Computed values

Cr2OTeBr2 in Pmmn, at 1 GPa by rVV10 → V/N 21.8 Å³/atom
rhombohedral TlInB2O6 in R-3, rhombohedral, -2% biaxial strain in the (11-20) plane by DFT (LDA) → V/N 10.6 Å³/atom
VS in Fm-3m by DFT-PBEsol (remark: not the ground state) → V/N 14.1 Å³/atom [observed: VS (P63/mmc): volume 14.21 Å³/atom (diffraction)]
trigonal IrRu4Ag in P3m1, trigonal by DFT-HSE06 → V/N 14.0 Å³/atom
trigonal MgHg7S4Se4 in P3m1, trigonal, +1.2% biaxial strain in the (11-20) plane by N12 → V/N 27.5 Å³/atom
Ba2SnI6 in R-3m by r²SCAN+rVV10 → V/N 47.7 Å³/atom
orthorhombic Ti3PbO in Cmcm, orthorhombic by DFT-PBEsol → V/N 15.1 Å³/atom
Nb4ZrC3 in P63/mmc by MACE-MPA-0 (machine-learned potential) → V/N 13.8 Å³/atom